{"compound": "PtHf2S4Se2", "space_group": "C2/m", "method": "rVV10", "hole mass (harmonic mean over directions) [m_e]": 0.428}
{"compound": "RuV3", "space_group": "Immm", "method": "r²SCAN+SOC", "formation energy [eV/atom]": -0.34}
{"compound": "BaP4", "space_group": "P2_1/c", "method": "PBEsol", "formation energy [eV/atom]": -0.44}
{"compound": "Cu2Ba", "space_group": "P6/mmm", "system": "with the lattice vectors of BaAu2", "method": "PBEsol", "remark": "without LO-TO splitting", "highest zone-center phonon [cm-1]": 109}
{"compound": "AgAuYCa", "space_group": "F-43m", "method": "MACE-MPA-0 (machine-learned potential)", "volume [Å³/atom]": 24.1}
{"compound": "VK3O4", "space_group": "Imm2", "method": "HISS", "volume [Å³/atom]": 19.6, "experiment": "VK3O4 (I-42m): volume 17.82 Å³/atom (diffraction)"}
{"compound": "ordered TaAs0.5P0.5", "space_group": "Cm", "method": "rev-vdW-DF2", "volume [Å³/atom]": 16.7}
{"compound": "MnTiBaSb2O", "space_group": "Pmmm", "method": "BEEF-vdW", "magnetic moment [μB/atom]": 0.55}
{"compound": "PbSi3Ge4", "space_group": "R3m", "method": "rSCAN", "density of states within about 0.2 eV of the Fermi level [states/eV per atom]": 0.117}
{"compound": "PdTa", "space_group": "P4/nmm", "system": "+1.6% [100] uniaxial strain", "method": "PBEsol", "remark": "without LO-TO splitting", "highest zone-center phonon [cm-1]": 194}
{"compound": "NbHfWO6", "space_group": "P1", "method": "LDA", "remark": "doubtful: it includes the strain energy of another functional's geometry", "formation energy [eV/atom]": -2.43}
{"compound": "InBi", "space_group": "F-43m", "method": "r²SCAN", "volume [Å³/atom]": 38.6, "experiment": "InBi (P4/nmm): volume 29.88 Å³/atom (diffraction)"}
{"compound": "V2ScYO8", "space_group": "I-4", "method": "TASK", "theoretical smallest direct gap [eV]": 3.284}
{"compound": "InCuNi2", "space_group": "P4/mmm", "method": "OFR2", "remark": "doubtful", "mean Fermi velocity [10⁵ m/s]": 3.903}
{"compound": "NiPt2CoSi2", "space_group": "R3m", "system": "+1.5% biaxial strain parallel to (0001), zero out-of-plane strain", "method": "r²SCAN", "mean distance to the nearest neighbour [Å]": 2.302, "shortest distance from Ni to its first shell of neighbours [Å]": 2.257, "longest distance from Ni to its first shell of neighbours [Å]": 2.339}
{"compound": "Cu5La", "space_group": "F-43m", "method": "SOGGA", "formation energy [eV/atom]": -0.08, "experiment": "Cu5La (P6/mmm): formation enthalpy -75.7 kJ/mol, or -0.131 eV/atom (298 K)"}